compound; symmetry; system; method; computed band gap [eV]; measured
trigonal HfSSe; P3m1; -; GW (G0W0@PBE); 1.4; -
hexagonal diamond Si; P63/mmc; -; RPBE; 0.6; band gap 1.2 eV (4-layer polytype, optical transmission)
monoclinic CuScSi₂O₆; C2/c; -; HSE06; 4.4; -
anti-CdCl2-type Cs2O; R-3m; at 0.5 GPa; r²SCAN; 1.5; Cs2O (R-3m) at ambient pressure: band gap 2.0 eV
orthorhombic ordered InSe₀.₅S₀.₅; Pmn2₁; at 2 GPa; PBE; 0.6; -
KNaGeAs2; Ima2; -1.5% biaxial strain in the (001) plane; PBE; 0.7; -
zincblende BP; -; -2.4% biaxial strain in the (110) plane; GW (G0W0@PBE); 1.5; unstrained BP (F-43m): band gap 2.0 eV (298 K)
InSe; -; free-standing 2D crystal; LDA; 1.7; -
orthorhombic NbW; Cmmm; +1.5% uniaxial strain along [010], other dimensions held; r²SCAN; 0.0; -
orthorhombic Li₄ZrS₃O; Cmc2₁; -0.8% uniaxial strain along [100]; HSE06@PBE; 3.9; -
trigonal W₂MoO₉; P3̄m1; +1.6% uniaxial strain along [0001]; HSE06@PBE; 1.9; -
hexagonal WSTe; P6̄m2; +2% uniaxial strain along [1-100]; rev-vdW-DF2; 0.0; -
cubic BaHF; F4̄3m; -; TPSS; 4.4; -
rhombohedral ordered In₀.₇₅Al₀.₂₅P; R3m; -; HSE06; 1.9; In0.75Al0.25P (alloy, P63mc): band gap 2.05 eV (nanostructure, 300 K, cathodoluminescence)
trigonal ordered GaP₀.₅As₀.₅; P3m1; P3m1 order with 33% unlike pairs; r²SCAN; 1.4; GaP0.5As0.5 (alloy, F-43m): band gap 2.0 eV (300 K)
trigonal ordered Sc₀.₅Ga₀.₅N; P3m1; -; PW91; 1.0; -
PbGe; F-43m; -0.8% uniaxial strain along [111]; LDA; 0.0; -
RbC8; P6/mmm; -3% biaxial strain in the (0001) plane; r2SCAN+D3(BJ); 0.0; unstrained RbC8 (Fddd): band gap 0 eV (a metal, no gap)
6H-SiC; -; +1% biaxial strain in the (0001) plane; GW (G0W0@PBE); 2.8; unstrained SiC (6H, P63mc): band gap 3.03 eV
WC-type HfN; -; -; vdW-DF-cx; 0.0; HfN (Fm-3m): band gap 0 eV (a metal, no gap)
rock-salt InN; Fm-3m; -0.8% uniaxial strain along [001]; PBEsol; 0.0; InN (phase not stated): band gap 0.7 eV (298 K, low doping, approximate)
hexagonal InTe; P6̄m2; -0.75% biaxial strain in the (0001) plane; PBE+D4; 0.3; unstrained InTe (I4/mcm): band gap 0.22 eV (polycrystal, optical absorption)
cubic Nb₃Sn; Pm3̄m; -; MS2; 0.0; Nb3Sn (A15, Pm-3n): band gap 0 eV (a metal, no gap)
tetragonal In₂AlP₂Sb; I4̄m2; -0.75% biaxial strain in the (001) plane; PBE; 0.3; -